Relaxed structures from a DFT study of anatase TiO2 (I41/amd) with Zr on 6.25% of the Ti sites (1.8×10²¹ cm⁻³); periodic array of neutral dopants, at the undoped r2SCAN lattice

They can include metastable forms, forms that only their symmetry keeps from distorting, and reference structures, such as a clean host or a free molecule. Many lattices were held, and may come from another functional.

A doped cell (Ti15ZrO32), relaxed in r2SCAN on the undoped crystal's lattice:
{"group": "I-4m2", "cell": {"a": 7.555, "c": 19.16}, "sites": [["O", "4e", 0, 0, 0.1036], ["O", "4e", 0, 0, 0.3897], ["O", "4f", 0, 0.5, 0.1026], ["O", "4f", 0, 0.5, 0.6086], ["O", "8i", 0, 0.25, 0.0211], ["O", "8i", 0, 0.2501, 0.7309], ["O", "8i", 0, 0.251, 0.229], ["O", "8i", 0, 0.2589, 0.5258], ["O", "16j", 0.2485, 0.2507, 0.1468], ["Ti", "2a", 0, 0, 0], ["Ti", "4f", 0, 0.5, 0.5016], ["Ti", "8h", 0.2481, 0.2519, 0.25], ["Ti", "8i", 0, 0.2503, 0.1246], ["Ti", "8i", 0, 0.2522, 0.6291], ["Zr", "2b", 0, 0, 0.5]]}
